Calculated properties

At the r²SCAN+D3(BJ) level, SnSi₂ (I4/mmm) shows a theoretical band-gap energy of 0.00 eV.

At the PBE0 level, Ti₄PdPt₃Sn₄ (P4̄3m) shows a theoretical band-gap energy of 1.80 eV.

At the DFT-HSE06 level, zinc-blende CdSe (F-43m) (at 4 GPa) shows a theoretical band-gap energy of 1.40 eV. As measured, CdSe (zincblende, F-43m) at ambient pressure has a band gap of 1.7 eV (300 K).

According to DFT-PBE, ZrSiO₄ (P6̄m2) has a theoretical band-gap energy of 4.85 eV. Experimentally, ZrSiO4 (phase not stated) has a band gap of 6.5 eV.

According to DFT-PBE, ordered Hf₀.₅Ti₀.₅O₂ (Cmmm) (on the lattice of GeTiO4) has a theoretical band-gap energy of 2.35 eV. In experiments on Hf0.5Ti0.5O2 (orthorhombic, Pbcn), the optical gap is 3.42 eV (nanostructure, nanocrystalline sputtered film, allowed indirect transition, optical transmission).

At the DFT (LDA) level, purple plague (AuAl₂) (on the lattice of AuGa2) shows a theoretical band-gap energy of 0.00 eV. In the lab, unstrained AuAl2 (Fm-3m) shows a band gap of 0 eV (a metal, no gap).

At the DFT-PBE level, an isolated sheet of TiSnS₄ (+1.2% biaxial strain in its plane) shows a theoretical band-gap energy of 0.17 eV.

At the GFN1-xTB (tight binding) level, W₂Mo₂Se₇Te (Pm) shows a theoretical band-gap energy of 0.88 eV.

At the DFT-PBEsol level, Sr₂RuO₂S₂ (I4/mmm) (+1.5% biaxial strain in the (110) plane, other dimensions held) shows a theoretical band-gap energy of 0.00 eV.

At the DFT-HSE06 level, Si₄CGe₃ (Pm) (remark: doubtful: the step to a band edge, which was taken from another method's bands, may not hold here) shows a theoretical band-gap energy of 0.00 eV.

According to DFT-PBEsol, Zr₂TaNbN₄ (Pmm2) (+1% biaxial strain in the (001) plane) has a theoretical band-gap energy of 0.00 eV.

According to DFT-r2SCAN, HfSi₃O₈ (P3m1) (on the lattice of GeSi3O8) has a theoretical band-gap energy of 5.11 eV.

According to DFT-PBE, CdZn₅S₄Se₂ (P3m1) has a theoretical band-gap energy of 1.28 eV.

According to HSE06@PBE, LuInGa₂O₆ (P3̄m1) (-3% biaxial strain in the (0001) plane, other dimensions held) has a theoretical band-gap energy of 4.30 eV.

At the DFT-PBE level, Hf₂Mo₂CN (Cmmm) (+2% biaxial strain in the (010) plane) shows a theoretical band-gap energy of 0.00 eV.

At the DFT-PBE level, ordered Zr₀.₅Ti₀.₅O₂ (Cmmm) (-2.4% biaxial strain in the (100) plane, other dimensions held) shows a theoretical band-gap energy of 2.13 eV. Experiment gives unstrained Zr0.5Ti0.5O2 (alloy, Pbcn) a band gap of 3.65 eV (diffuse reflectance at room temperature).

According to HSEsol, B₂AlAsSb₂ (P3m1) has a theoretical band-gap energy of 1.19 eV.

At the HSEsol level, ordered MoSe₁.₇₅Te₀.₂₅ (Pm) (+4.5% biaxial strain in the (001) plane) shows a theoretical band-gap energy of 0.64 eV.

At the DFT-HSE06 level, ordered GaP₀.₂As₀.₈ (I4̄m2) shows a theoretical band-gap energy of 1.27 eV. In experiments on GaP0.2As0.8 (alloy, F-43m), the band gap is 1.67 eV (polycrystal, 1e+17 carriers per cm³, 300 K, direct, electroreflectance).

At the DFT-HSE06 level, MgAgP (Pnma) (+3% biaxial strain in the (001) plane, other dimensions held) (remark: doubtful: the step to a band edge, which was taken from another method's bands, may not hold here) shows a theoretical band-gap energy of 0.00 eV.

According to DFT-PBEsol, ordered ZnS₀.₇₅Se₀.₂₅ (P3m1) (+1.5% biaxial strain in the (11-20) plane) has a theoretical band-gap energy of 1.34 eV.

At the r²SCAN+rVV10 level, K₂TaNbO₆ (R3m) shows a theoretical band-gap energy of 2.65 eV. Experiment gives KTa0.5Nb0.5O3 (alloy) a band gap of 3.6 eV.

At the LAK level, β-Si₃N₄ (started as P63) shows a theoretical band-gap energy of 5.38 eV. In the lab, Si3N4 (amorphous) shows a band gap of 5.0 eV (298 K).

According to DFT (LDA), GeSiO4 (Fmmm) (at 12 GPa) has a theoretical band-gap energy of 4.62 eV.